N4YZr3 [Pm-3m] by PBEsol (remark: without LO-TO splitting) → highest-frequency Γ mode without LO–TO splitting 556 cm⁻¹
ordered Hf2In0.5Ga0.5 [C2/m], cell parameters taken from Ti4InGa by MACE-MPA-0 (machine-learned potential) (remark: without LO-TO splitting) → highest-frequency Γ mode without LO–TO splitting 239 cm⁻¹
arsenopyrite-type RuSSb by PBEsol (remark: without LO-TO splitting) → highest-frequency Γ mode without LO–TO splitting 425 cm⁻¹
hexagonal LiO [P63/mmc] by r²SCAN (remark: without LO-TO splitting) → highest-frequency Γ mode without LO–TO splitting 836 cm⁻¹ [measured: highest zone-centre phonon = 790 cm⁻¹ (powder, Raman)]
NiPt2W [I4/mmm], cell parameters taken from WRu2Ni by PET-OMat-S (machine-learned potential) (remark: without LO-TO splitting) → highest-frequency Γ mode without LO–TO splitting 239 cm⁻¹
AlCu2ScSe4 [I-42m], (001) in-plane biaxial strain of +0.5% by r²SCAN (remark: without LO-TO splitting) → highest-frequency Γ mode without LO–TO splitting 349 cm⁻¹
MgCdSSe [P3m1], at 3 GPa by PBEsol (remark: without LO-TO splitting) → highest-frequency Γ mode without LO–TO splitting 341 cm⁻¹
Sn2Ge5Si [P3m1], -3% uniaxial strain along [0001] by GFN1-xTB (tight binding) (remark: without LO-TO splitting) → highest-frequency Γ mode without LO–TO splitting 392 cm⁻¹
Ga2HgS2Se2 [C2], under 1 GPa by r²SCAN (remark: without LO-TO splitting) → highest-frequency Γ mode without LO–TO splitting 353 cm⁻¹
Ba2H2S [P-3m1], under 1.5 GPa by r2SCAN+D3(BJ) (remark: without LO-TO splitting) → highest-frequency Γ mode without LO–TO splitting 800 cm⁻¹
BrCl3CsLi2Rb [Cm] by r²SCAN (remark: without LO-TO splitting) → highest-frequency Γ mode without LO–TO splitting 361 cm⁻¹
Br2ILa [R-3m] by r2SCAN+D3(BJ) (remark: without LO-TO splitting) → highest-frequency Γ mode without LO–TO splitting 175 cm⁻¹